Computed values

Experiment gives unstrained VNi2 (Immm) a volume of 11.57 Å³/atom (diffraction). DFT-r2SCAN gives Pt2Mo-type VNi2 (space group Immm) (+3% uniaxial strain along [001]) a volume of 11.2 Å³ per atom. DFT-HSE06 predicts that PdNb₂ (space group #140) (-1.6% isotropic strain within the (001) plane) has a volume of 16.9 Å³ per atom.